DFT results

Crystal, Symmetry, System, Method, Remark, Result, experimental value
Al1 Ba1 O8 Sb2, P-3m1, -, DFT-PBEsol, -, average DOS within approximately ±0.4 eV of the Fermi level 0.776 states/eV per atom, -
Sr3VAsO8, R3m, -, r2SCAN+D3(BJ)-ATM, without LO-TO splitting, top zone-centre optical mode 902 cm⁻¹, -
MnSi4, Im-3m, -, MACE-MPA-0 (machine-learned potential), -, heat of formation 0.1 eV per atom, -
ruthenium(IV) oxide, P42/mnm, +1.5% uniaxial strain along [100], GFN1-xTB (tight binding), -, ΔE vs. the undeformed cell 1.005 meV/atom; tension-positive uniaxial stress 1.907 GPa, -
C8 Si7 Sn1, P-4m2, -, PET-OMAD-S+D3(BJ) (machine-learned potential), -, wavenumber of the lowest-lying optical phonon at the Brillouin zone centre (negative if imaginary) 105.6 cm⁻¹; average κ_L at 300 K 170.1 W/(m·K); phonon thermal conductivity perpendicular to the c-axis at 300 K 220.0 W/(m·K); c-axis κ_lat at 300 K 70.23 W/(m·K); isotropic average of the lattice thermal conductivity tensor at 300 K in the absence of isotopic disorder 212.2 W/(m·K), -
Ti3InO, Cmmm, -, MVS, -, average DOS within approximately ±0.2 eV of the Fermi level 0.640 states/eV per atom, -
zinc-blende ZnSe, F-43m, -, N12-SX, -, average volume per atom 23 Å3/atom, volume = 22.55 Å³/atom (diffraction)
PdPt2Te6, R-3, -, PET-OMAD-S (machine-learned potential), -, average volume per atom 24 Å3/atom, -
Au3 Na1 Se4 Zr1, P-43m, -, PET-OMat-S+D3(BJ) (machine-learned potential), -, shear modulus (VRH average) 3.84 GPa; aggregate Young's modulus Y (VRH) 11.19 GPa; C11 62.75 GPa; C12 33.28 GPa; C44 0.81 GPa; VRH Poisson's ratio 0.457, -
CaCoOS, Cmc21, +4.5% shear strain between [010] and [100], PBEsol+U, -, highest spin moment of any atom 2.454 μ_B, "unstrained CaCoOS (P63mc): ordered moment = 2.72 μB (for Co, 8 K, neutron powder diffraction)"
RuRhCdSn, F-43m, on the lattice of RuRhZnSn, HISS, -, average DOS within approximately ±0.2 eV of the Fermi level 0.207 states/eV per atom; average v_F 10.73 10⁵ m/s, -
Ag1 Mg2 Sc1, P4/mmm, -, r2SCAN-L, -, average volume per atom 21 Å3/atom, -
C2 Mg1 Mn1 O6, R-3, -0.5% biaxial strain in the (10-10) plane, DFT-PBEsol, -, highest spin moment of any atom 4.335 μ_B; ΔE vs. the undeformed cell 0.292 meV/atom; average in-plane stress (tensile positive) -0.968 GPa, -
C1 In2 O1, I-42d, -, DFT-r2SCAN, -, heat of formation -0.3 eV per atom, -
F6 Li2 Mo1 Na1, R-3, -3% uniaxial strain along [0001], DFT-PBEsol, -, wavenumber of the lowest-lying optical phonon at the Brillouin zone centre (negative if imaginary) 112.5 cm⁻¹, -
In2 Pd3 Sc2, R-3m, -, optB88-vdW, -, average DOS within approximately ±0.2 eV of the Fermi level 0.441 states/eV per atom, -
Re1 Rh2, Cmcm, "+2% biaxial strain in the (010) plane, other dimensions held", DFT-PBEsol, -, wavenumber of the lowest-lying optical phonon at the Brillouin zone centre (negative if imaginary) 99.61 cm⁻¹, -
K1 La2 Nb1 O6, C2/m, "+2% biaxial strain in the (001) plane, other dimensions held", TASK, -, calculated E_gap 5.1 eV, -
zinc germanium phosphide, P-4m2, -, AFQMC, -, cohesive energy E_c 3.329 eV per atom, -
Cd7 S4 Se1 Te2, Imm2, -, PET-MAD-S 1.6 (machine-learned potential), -, heat of formation -0.7 eV per atom, -
potassium hexafluorotantalate, Fm-3m, -, MS-B86bl, -, calculated E_gap 6.7 eV, -
O8 Ti1 W2, P-3m1, -, HSE06+D3, -, average volume per atom 15 Å3/atom, -
Cl2 Li1 O4 Sb3, Amm2, -, PBE0, -, "calculated direct gap E_g,dir 4.199 eV; shear modulus (VRH average) 26.97 GPa; aggregate Young's modulus Y (VRH) 68.87 GPa; VRH Poisson's ratio 0.277; aggregate compressional wave velocity V_P 4.138 km/s; S-wave velocity of the polycrystalline material 2.299 km/s", -
Ca2MgSi3, R-3m, -, PET-MAD-S 1.6 (machine-learned potential), -, shear modulus (VRH average) 36.85 GPa; aggregate Young's modulus Y (VRH) 90.97 GPa; C11 90.82 GPa; C12 34.77 GPa; C13 28.38 GPa; C33 160.9 GPa, -